{"formula": "TaV3Ru6", "sg": "#11", "xc": "r²SCAN", "bulk modulus [GPa]": 272}
{"formula": "ThTe2", "sg": "#62", "xc": "r2SCAN+D4", "net magnetic moment [μB per atom]": 0.00}
{"formula": "(010)-oriented Ca8Cd7As6Se6 surface", "sg": "#8", "xc": "r²SCAN", "surface energy [J/m²]": 0.76}
{"formula": "MgGeO3", "sg": "#163", "xc": "HSE", "calculated least direct gap [eV]": 5.83, "calculated band gap with spin-orbit coupling [eV]": 5.75, "lab value": "MgGeO3 (Pbca): optical gap = 5.68 eV (polycrystal, 295 K, diffuse reflectance)"}